Simulation summary

r2SCAN meta-GGA predicts that Ag2CdZn3Ga2S8 in P1 has an ε(0) of 8.8.
GGA-PBEsol gives Al4HfTiO10 in Amm2 (remark: doubtful: two programs disagree under PBEsol) an ε(0) of 15.8.
r2SCAN meta-GGA gives Mg2C3 in Pnnm (-2.4% biaxial strain in the (001) plane) an ε(0) of 9.7.
GGA-PBEsol gives Ba3MoO6 in C2/m an ε(0) of 41.4.
r²SCAN+D3(BJ) gives MgGeP2O8 in C2/m (uniaxial strain ε = -2% along [001]) an ε(0) of 7.9.
r2SCAN meta-GGA predicts that RbK2OCl in P4/mbm has an ε(0) of 10.8.
GGA-PBEsol predicts that K2MgBrClI2 in Immm has an ε(0) of 9.1.
r2SCAN meta-GGA predicts that Na6TePo2 in Immm has an ε(0) of 7.4.
GGA-PBEsol predicts that AgAlO2 in Pna21 (+4.5% axial strain along [001] at fixed cross-section) (remark: doubtful) has an ε(0) of 11.9.
GGA-PBEsol gives BaMgAsBr in P4/nmm (under biaxial strain of -1% in the (110) plane) (remark: doubtful) an ε(0) of 16.5.
BLYP+D3(BJ)-ATM gives Li2ZnSiTe4 in I-42m (remark: doubtful) an ε(0) of 9.6.
GGA-PBEsol predicts that Au2GeS3 in Cmc21 (remark: doubtful) has an ε(0) of 8.4.
r²SCAN+D3(BJ)-ATM gives BaZrS3 in R-3c (remark: doubtful) an ε(0) of 82.2. In experiments on BaZrS3 (distorted perovskite (GdFeO3 type), Pnma), the static permittivity is 80 (single crystal, impedance spectroscopy).
GGA-PBEsol gives Sc2In2YN5 in C2/m an ε(0) of 46.8.
GGA-PBEsol gives AcLu3O4Se2 in Cm an ε(0) of 15.4.
r2SCAN meta-GGA gives SiS2 in P3221 an ε(0) of 8.2.
r2SCAN meta-GGA gives Na4AuIBrCl in P2/m (uniaxial strain ε = +0.8% along [001]) an ε(0) of 7.2.
r2SCAN meta-GGA gives ZnGa2SiN4 in I-42m (fixed ZnIn2SiN4 cell) an ε(0) of 13.2.
GGA-PBEsol predicts that GaAl2As3 in P31m (remark: doubtful) has an ε(0) of 12.6.
GGA-PBEsol predicts that Sr3AsBr3 in Pm-3m has an ε(0) of 10.7.
GGA-PBEsol gives CsInCdBr6 in P312 an ε(0) of 7.3.
r2SCAN meta-GGA predicts that Ba2TcH7 in Cm has an ε(0) of 11.3.
GGA-PBEsol predicts that hexagonal Ga2S3 has an ε(0) of 10.4. In experiments on Ga2S3 (γ, F-43m), the static permittivity is 7.5 (298 K, infrared reflectivity).
GGA-PBEsol gives Rb2YScS4 in P-3m1 an ε(0) of 13.5.
GGA-PBEsol gives AgH3NBr in P21/m an ε(0) of 6.5.
GGA-PBEsol predicts that SrLa2ZrO6 in R3 has an ε(0) of 19.3.
r2SCAN meta-GGA predicts that K4HClBr2 in P2/m (under biaxial strain of +2.25% in the (001) plane) has an ε(0) of 6.8.
DFT-LDA gives delafossite CuAlO2 in R-3m (+3% equibiaxial strain in (10-10), other strain components zero) an ε(0) of 9.9. In experiments on unstrained CuAlO2 (R-3m), the static permittivity is 5.5 (single crystal, along c, polarized infrared reflectance).
r2SCAN meta-GGA predicts that Mg3ZnSi4As8 in P1 has an ε(0) of 11.2.
DFT-LDA gives Cs2Na2SeTe in P4mm an ε(0) of 8.7.
GGA-PBEsol predicts that CdSiCl6 in R-3 has an ε(0) of 12.1.
GGA-PBEsol predicts that ferroelectric orthorhombic HfO2 has an ε(0) of 22.3. Experiment gives HfO2 (orthorhombic ferroelectric, Pca21) a static permittivity of 30 (approximate value, polycrystalline film).